Calculated properties

HSE06 run on Sb2Al3As5 (I-4m2, tetragonal), at 3 GPa finished: DOS near EF (about ±0.2 eV) = 0.129 states/eV per atom
LDA run on ScRu3C (Pm-3m, cubic) finished: DOS near EF (about ±0.2 eV) = 0.749 states/eV per atom
HSE06 run on Ta2RuN (P-6m2, hexagonal) finished: DOS near EF (about ±0.2 eV) = 0.754 states/eV per atom, mean Fermi velocity ⟨vF⟩ = 3.248 10⁵ m/s
HSE06 run on Co2FeSi (Fm-3m), +1.5% biaxial strain in the (001) plane finished: DOS near EF (about ±0.2 eV) = 0.117 states/eV per atom, spin polarisation near the Fermi level = 100 %, maximum site-projected spin moment = 3.318 μ_B, E(ε) − E(0) = 5.661 meV per atom, ⟨σ∥⟩ (tension positive) = 5.151 GPa [experiment: unstrained Co2FeSi (L2_1 full Heusler, Fm-3m): ordered moment 2.6 μB (for Fe, 300 K, XMCD at L2)]